DFT (PBEsol) gives Ni6CoSb (space group P-6m2) a transverse wave speed cT in a polycrystalline solid of 2.845 km/s and a Debye temperature from elastic constants of 421.7 K.
SevenNet-0+D3(BJ) (machine-learned potential) gives tetragonal CO2 (space group P42/mnm, #136) (at 2 GPa) (remark: doubtful: it relaxed to a cell whose proportions differ from the given one's by over 8%; without LO-TO splitting) a highest phonon wavenumber at q = 0 (without LO–TO splitting) of 2327 cm⁻¹. In experiments on CO2 (alpha-CO2 (cubic), Pa-3), the highest zone-centre phonon is 2344 cm⁻¹ (film, 65 K, infrared transmission spectroscopy).